DFT results

spinel Cd₂SiO₄ / r2SCAN+rVV10 / CBM effective mass 0.30 m_e
Ni₃(PO₄)₂ [Cmce, orthorhombic] / HSE06 hybrid DFT / formation energy per atom -2.0 eV atom⁻¹
Nb-W-Ir compound Nb₂W₃Ir [P4/mmm, tetragonal] / r2SCAN meta-GGA / formation energy per atom -0.1 eV atom⁻¹
Bi₃Mo₄Sb₃Te₈ [P3, trigonal] / r2SCAN+D4 / V/N 32 Å³/atom
Na₆MgCd₃Sb₂O₁₂ [P2, monoclinic] / r2SCAN meta-GGA / G 55 GPa / modulus of elasticity 138 GPa
CsRbTlAlS4 [C2] / HSE06 hybrid DFT / computed band gap 3.0 eV
hexagonal InGaO₃ [P6₃/mmc, hexagonal] / a search for surface states (r2SCAN) / computed extension of empty surface states into the gap from the conduction band edge 0.16 eV / computed energy by which filled surface states extend into the bandgap 0.57 eV / computed part of the energy gap Eg taken up by surface states 0.73 eV
Zr3SiO8 [I-42m], interstitial H / derived from the study of a defect (r2SCAN, against HSE06's band edges), and from the study of self-trapping (r2SCAN, with the carrier's self-interaction removed) / energy to replace an electron hole with H⁺ -1.18 eV
Mg₂₀Sb₁₃ (magnesium antimonide) [P-3, trigonal] / r2SCAN+rVV10 / G 16 GPa / modulus of elasticity 42 GPa
Mg₂Sn₅Te₈ (magnesium tin telluride) [R-3m, rhombohedral] / r2SCAN meta-GGA / computed band gap 0.0 eV
Cs₁₆Ag₇Bi₈InBr₄₈ [R3, rhombohedral] / HSEsol / net magnetic moment μ 0.0 μB/atom
Ta₂O₅ (tantalum oxide) [C2, monoclinic] / r2SCAN+rVV10 / density ρ 9.61 g/cm3 / energy above the convex hull of competing phases 401 meV/atom / E_coh per atom 7.15 eV atom⁻¹ [experiment: Ta2O5 (phase not stated): density 8.2 g/cm³ (given as specific gravity); Ta2O5 (rhombic): cohesive energy 7.1745 eV per atom (0 K)]
CsSn₃Se₆ (cesium tin selenide) [P-31m, trigonal] / r2SCAN+rVV10 / formation energy per atom -0.6 eV atom⁻¹
ZrSn₃O₈ (zirconium tin oxide) [Pmmm, orthorhombic] / r2SCAN meta-GGA / formation energy per atom -2.3 eV atom⁻¹
LaLuSe₃ (lanthanum lutetium selenide) [Pnma, orthorhombic], (211) surface / r2SCAN+rVV10 / E_surf 0.8 J/m2
CuMn₂CrO₆ (copper manganese chromium oxide) [C2/m, monoclinic] / r2SCAN+U / V/N 12 Å³/atom
Hf₁₁WN₁₆ (hafnium tungsten nitride) [P2, monoclinic], NM calculation / r2SCANh / formation energy per atom -1.6 eV atom⁻¹
PbCdI₄ (lead cadmium iodide) [I4₁/a, tetragonal] / r2SCAN+rVV10 / density ρ 5.89 g/cm3 / energy above the convex hull of competing phases 59 meV/atom / E_coh per atom 2.37 eV atom⁻¹
La₅Ge₄ (lanthanum germanide) [Pnma, orthorhombic] / r2SCAN meta-GGA (remark: the magnetic order is undecided) / net magnetic moment μ 0.1 μB/atom
Al₁₆AsP₁₅ [P2/m, monoclinic] / an optimally tuned hybrid (PBE-based) / tuned short-range Hartree–Fock exchange fraction 32.5 % / ⟨r²⟩ − ⟨r⟩² of the Wannier function used for tuning 2.78 Å²
Zn3As2O6 [Pbam] / DFT (PBEsol) / V/N 16 Å³/atom [experiment: volume 15.58 Å³/atom (diffraction)]
Sn₄SbTe₂ [R-3m, rhombohedral] / r2SCAN meta-GGA / G 24 GPa / modulus of elasticity 60 GPa
KZn4P3 [R-3m] / HSE06 hybrid DFT / computed band gap 1.2 eV
K₂PdSiTe₄ [I4/mcm, tetragonal] / HSE06 hybrid DFT / computed direct gap Eg^dir 1.78 eV / bandgap calculated with spin–orbit coupling (SOC) 1.39 eV